Simulation summary

Ag4CuZn5 (110) surface (space group P4/mmm, No. 123), film 6.3 angstroms in thickness by HSE → E_vac − EF 4.4 eV
CoV8 (110) surface (space group I4/mmm, No. 139), film 18.5 angstroms in thickness by r²SCAN+rVV10 → E_vac − EF 5.0 eV
Mo2V5 (100) surface (space group C2/m, No. 12), film 9.0 angstroms in thickness by r²SCAN → E_vac − EF 3.8 eV
AuS2Sb2, Te_Sb (5-fold site) in a sheet, substituted fraction x = 1/8 by MS-PBEl (remark: doubtful) → E_vac − EF 4.6 eV
Ru2Si2U (100) surface (space group I4/mmm, No. 139), film 4.1 angstroms in thickness by GGA-PBEsol (remark: not the ground state) → E_vac − EF 4.6 eV
1T-tantalum disulphide, sheet, 1L nanosheet by rev-vdW-DF2 → E_vac − EF 5.2 eV; vs experiment: TaS2 (P-3m1): work function = 5.2 eV
Hf2IrPd, (001) film, slab thickness of about 9 Å, indexed in the ordered cell, Ir atoms nearest the surface replaced with Ni by r²SCAN → E_vac − EF 3.9 eV
SrPtZn, (10-10) film, about 12 Å thick (on the ordered crystal's own axes), with La for the outermost Sr by MS-B86bl → E_vac − EF 2.3 eV